Simulation summary

rSCAN gives MnPtNi$_{6}$ [P4/mmm] (at 20 GPa) a theoretical band gap E$_{g}$ of 0.0 eV.
SevenNet-l3i5 (machine-learned potential) gives MgBNi$_{3}$ [Pm$\bar{3}$m] an E$_{form}$ of -0.3 eV atom⁻¹.
GGA-PBEsol gives Cu$_{3}$TaTe$_{3}$Se [R3m] (+2.4% equibiaxial strain in (10$\bar{1}$0)) a strain energy per atom of 5.049 meV atom⁻¹.
GGA-PBE predicts that Ti2CoCu [Pm] has a lowest optical-branch frequency at the BZ center (negative for an imaginary mode) of 103.5 cm-1.
GGA-PBEsol gives TlGaBi$_{2}$ [P4/mmm] (ε_[100] = -1.6%, uniaxial) an average volume per atom of 28 Å³/atom.
rSCAN gives w-boron nitride [P6$_{3}$mc] (remark: doubtful: it includes the strain energy of another functional's geometry) an energy relative to the P63/mmc phase of 86.59 meV atom⁻¹.
optB88-vdW gives In$_{2}$GaYN$_{4}$ [Pm] (at 6 GPa) an average volume per atom of 15 Å³/atom.
rev-vdW-DF2 gives silicon diselenide [Ibam] (lattice parameters set to SiS$_{2}$ values) a theoretical smallest valence-to-conduction band gap at the same k-point of 1.481 eV.
HSE06@PBE gives a nanosheet of ordered W$_{0.5}$Mo$_{0.5}$Se$_{2}$ (+1.6% in-plane biaxial strain) a conduction band minimum below the vacuum level of 3.6 eV.
SevenNet-0 (machine-learned potential) predicts that ordered HfS$_{1.5}$Te$_{0.5}$ [P3m1] (remark: doubtful: it includes the strain energy of another functional's geometry) has an E$_{form}$ of -1.4 eV atom⁻¹.
GGA-PBE predicts that HfNi$_{2}$Si$_{2}$ [I4/mmm] (at 3 GPa) has a length of lattice vector a of 3.729 Å, a c-axis lattice parameter of 9.651 Å, a mass density of 8.713 g/cm³ and an avg. NN distance r$_{NN}$ of 2.379 Å.
GGA-PBE predicts that MgCoO$_{2}$ [P3m1] (remark: not the ground state; without LO-TO splitting) has a maximum zone-center phonon frequency (no LO-TO splitting) of 527 cm-1.
PET-OMAD-S (machine-learned potential) gives ordered Ge$_{0.75}$Si$_{0.25}$ [C2/m] (+0.8% equibiaxial strain in (100)) an average volume per atom of 22 Å³/atom.
r²SCAN gives Al$_{3}$PAs$_{2}$ [P3m1] a harmonic average of the effective mass of holes over crystal directions of 0.294 m0.
revPBE gives ordered W$_{0.5}$Mo$_{0.5}$O$_{3}$ [Amm2] (-1% equibiaxial strain in (001)) an average volume per atom of 15 Å³/atom.
PBE0@PBE gives hexagonal gallium nitride (ε_[1$\bar{1}$00] = +1%, uniaxial) a theoretical band gap E$_{g}$ of 3.8 eV. When unstrained GaN (P63mc) is measured, the band gap is 3.34 eV.
MACE-MPA-0 (machine-learned potential) gives Sn2HfTiO6 [I4mm] an average volume per atom of 15 Å³/atom.
PBE+U gives Sr2MnTi2O7 [P-421m] a net magnetic moment μ of 0.0 μB/atom.
PET-OMat-S (machine-learned potential) gives ThPd$_{4}$Al$_{8}$ [I4/mmm] (lattice parameters set to ThCu$_{4}$Al$_{8}$ values) a G$_{H}$ of 78.42 GPa, a VRH-averaged elastic modulus E of 201.9 GPa, a C$_{11}$ of 274.2 GPa, a C$_{12}$ of 96.05 GPa, a C$_{13}$ of 88.56 GPa and a C$_{33}$ of 332.3 GPa.
GGA-PBEsol predicts that W2Ti2Si3Ge [Pmm2] (-1% biaxial strain in the (010) plane) has a longest Ti–neighbour distance in the first coordination sphere of 3.011 Å and an out-of-plane strain normal to (010) of 0.783 %.
GGA-PBE gives Ga2AlAs3 [P3m1] (-2.4% biaxial strain in the (10-10) plane, other dimensions held) an avg. NN distance r$_{NN}$ of 2.444 Å, a minimum distance from Ga to its nearest neighbors of 2.446 Å and a longest Ga–neighbour distance in the first coordination sphere of 2.470 Å.
r²SCAN predicts that palladium [Fm$\bar{3}$m] has an average volume per atom of 15 Å³/atom. Experiment gives it a volume of 14.75 Å³/atom (diffraction).
GLLB-SC gives PbHg$_{2}$SeTe$_{2}$ [Imm2] a theoretical smallest valence-to-conduction band gap at the same k-point of 0.970 eV.
PET-MAD-S 1.6+D3(BJ) (machine-learned potential) predicts that cubic double perovskite cesium silver antimony iodide has an E$_{form}$ of -1.2 eV atom⁻¹.
GGA-PBEsol gives Cs2CuScCl6 [P-3m1] (-1% biaxial strain in the (11-20) plane) (remark: doubtful) a harmonic average of the effective mass of holes over crystal directions of 5.399 m0.
HSE gives ordered GaP$_{0.5}$Sb$_{0.5}$ [P$\bar{4}$m2] a theoretical smallest valence-to-conduction band gap at the same k-point of 0.885 eV.
GGA-PBEsol predicts that Ta$_{2}$W$_{3}$ [C2/m] has a mass density of 18.56 g/cm³, an avg. NN distance r$_{NN}$ of 2.748 Å, a length of lattice vector a of 13.16 Å, a unit-cell parameter b of 4.507 Å, a c-axis lattice parameter of 2.784 Å and a lattice parameter β (conventional cell) of 98.28 deg.
PET-MAD-S 1.6 (machine-learned potential) predicts that Ba2ZrTiO6 [P4mm] (-2% uniaxial strain along [100]) has a lowest optical-branch frequency at the BZ center (negative for an imaginary mode) of 93.42 cm-1.
GGA-PBEsol predicts that ZnGeO$_{2}$ [Cmc2$_{1}$] (remark: doubtful) has a length of lattice vector a of 4.250 Å.
r²SCAN+rVV10 gives TaRhCo$_{2}$ [P4/mmm] (+1.5% equibiaxial strain in (100)) a density of electronic states g(E) within roughly 0.2 eV on either side of the Fermi level of 0.670 states/eV per atom and an average band velocity magnitude at E$_{F}$ of 3.409 10⁵ m/s.
GGA-PBE predicts that CaZnSn$_{2}$ [P4/mmm] has a density of electronic states g(E) within roughly 0.2 eV on either side of the Fermi level of 0.477 states/eV per atom.
MACE-MPA-0 (machine-learned potential) gives CaAl$_{2}$HfO$_{6}$ [P4/mmm] an average volume per atom of 10 Å³/atom.